First-principles data

CdI2-type silicon disulfide was studied in PBEsol, where its harmonic mean of the directional hole effective masses equals 0.474 m_e.
Within r2SCAN, MoCrAs4 in Cm is found to have an avg. distance from As to its 6 NNs of 2.618 Å.
Within HSE12s, NaRhS2(11-20) in P-3m1 (t_film = 7.2 Å) is found to have a calculated direct gap Eg,dir of 1.522 eV.
MnCo3 in I4/mmm was studied in PBEsol (remark: doubtful), where its softest optical mode frequency at q = 0 (negative if unstable) equals 180.9 1/cm.
Within r2SCAN, substitutional Bi on the Pt site in Rb2PtTe2 in C2/m (substituted fraction x = 1/7) is found to have a unit-cell edge length a of 9.230 Å, a unit cell dimension b of 10.79 Å, a c-axis length of 4.091 Å, an average distance from the dopant site to its 4 nearest neighbors of 3.092 Å and a lattice volume change on a per-atom basis of 3.288 %.
Within PET-OMat-S (machine-learned potential), PdCu2Sn2(11-20) in P-6m2 (t_film = 4.4 Å) is found to have a surface energy of 0.67 J/m².
Within MACE-MPA-0 (machine-learned potential), In2GaAl2B3P8 in P222 is found to have a ΔHf of -0.14 eV atom⁻¹.
Within PBEsol, TiNb3Ga2 in Cmmm is found to have a ΔHf of -0.30 eV atom⁻¹.
Within PBEsol, CoAu5Sn2 in Pm is found to have a calculated bandgap energy of 0.00 eV.
Within mBEEF, substitutional Au on the Cu site in wurtzite-stannite copper zinc silicon selenide (substituted fraction x = 1/8) (remark: doubtful: it includes the strain energy of another functional's geometry) is found to have a substitution energy E_sub of 0.73 eV.
Within MACE-MPA-0+D3(BJ) (machine-learned potential), ordered GaP0.5Sb0.5(010) in Cm (t_film = 6.1 Å) is found to have a surface energy of 0.75 J/m².
Within HSE06, TiTaW2(110) in F-43m (t_film = 6.7 Å) (remark: doubtful: it includes the strain energy of another functional's geometry) is found to have a surface energy of 2.90 J/m².
Ti2TaSiGe5 in C2 was studied in HSE03, where its electronic density of states near the Fermi level (within about 0.4 eV) equals 0.280 states/eV per atom and its E_mix (ref. Ti2TaGe6 and Ti2TaSi6, both C222) equals 7.675 meV atom⁻¹.
La5Si3O in Fmmm was studied in PBEsol, where its electronic density of states near the Fermi level (within about 0.4 eV) equals 0.832 states/eV per atom.
TiMo8(100) in I4/mmm (t_film = 9.4 Å) was studied in PET-OMat-S (machine-learned potential), where its surface energy equals 3.36 J/m².
Within HSE06, VPtB in Cmcm is found to have a calculated bandgap energy of 0.00 eV.
CaMgF4 in I4_1md was studied in HSE06+BSE (remark: doubtful: differences from other cells or methods may come from unequal k-meshes, smearings or other settings), where its binding energy E_bind of the lowest momentum-direct exciton equals 1.652 eV and its energy of the first bright exciton equals 7.585 eV.
Substitutional Re on the Nb site (7-fold site) in Nb5Se4 in I4/m (substituted fraction x = 1/15) was studied in r2SCAN, where its substitution energy E_sub equals 2.45 eV.
In experiments on undoped La7Rh3 (D10_2, P63mc), the band gap is 0 eV (a metal, no gap). Substitutional Ni on the Rh site in La7Rh3 in P6_3mc (substituted fraction x = 1/12) was studied in PBE0 (remark: doubtful), where its calculated largest gap near EF equals 0.770 eV, its calculated E_gap (HOMO-LUMO) equals 0.770 eV and its net spin magnetic moment per cell equals 1 μ_B.
Within SOGGA, SrCa3AgPd3 in Pmm2 is found to have an electronic density of states near the Fermi level (within about 0.4 eV) of 0.375 states/eV per atom.
Within rev-vdW-DF2, AlSiSe in C2/m is found to have a bulk modulus K of 38 GPa.
Experimentally, CaFe3O5 (Cmcm) has a volume of 10.62 Å³/atom (diffraction). Within PBEsol, CaFe3O5 in Cmcm (remark: doubtful) is found to have an atomic volume of 9.9 Å³ per atom.
BaPtAl2 in Cmcm was studied in PBEsol (remark: without LO-TO splitting), where its highest Γ-point phonon frequency equals 337 1/cm.
Substitutional Cd on the In site in Sr3InCrO6 in R-3c (substituted fraction x = 1/4) was studied in r2SCAN (remark: not the ground state), where its unit-cell edge length a equals 9.675 Å, its c-axis length equals 11.21 Å, its average distance from the dopant site to its 6 nearest neighbors equals 2.313 Å and its lattice volume change on a per-atom basis equals 0.068 %.
A neutral Zn-on-Ga antisite in YZnGa2 in P4/mmm (32-atom cell, from the pure elements) was studied in PET-OMAD-S (machine-learned potential), where its energy of formation equals 0.48 eV.
Within PBEsol, substitutional B on the C site (next to 3 Nb and 2 Ta) in ordered Ta0.5Nb0.5C in P-6m2 (substituted fraction x = 1/16) (remark: doubtful) is found to have a substitution energy E_sub of 0.55 eV.
La4Pt4MgIn in P4/m was studied in PET-OMAD-S (machine-learned potential), where its bulk modulus K equals 78 GPa.
A neutral Rh-on-Mg antisite in MgHfRh4Zn2 in P4/mmm (32 atoms/cell) was studied in PBEsol, where its electronic density of states near the Fermi level (within about 0.4 eV) equals 0.526 states/eV per atom.
Rb2LiRhBr6 in P-3m1 was studied in SevenNet-l3i5+D3(BJ) (machine-learned potential), where its bulk modulus K equals 15 GPa.
Within r2SCAN, a neutral F vacancy in SrY2F8 in P4/mmm (33-atom cell, from the pure elements) is found to have an energy of formation of 6.87 eV.
A neutral Ru-site vacancy (next to 6 Ru and 8 Ti) in Ti5Ru8Al3 in P2/m (32-atom supercell, referenced to the pure elements) was studied in PBEsol, where its energy of formation equals 2.95 eV.
Within rSCAN, Ta substituting for Zr in C15 ZrMo2 in Fd-3m (1 in 8) is found to have an electronic density of states near the Fermi level (within about 0.4 eV) of 0.540 states/eV per atom.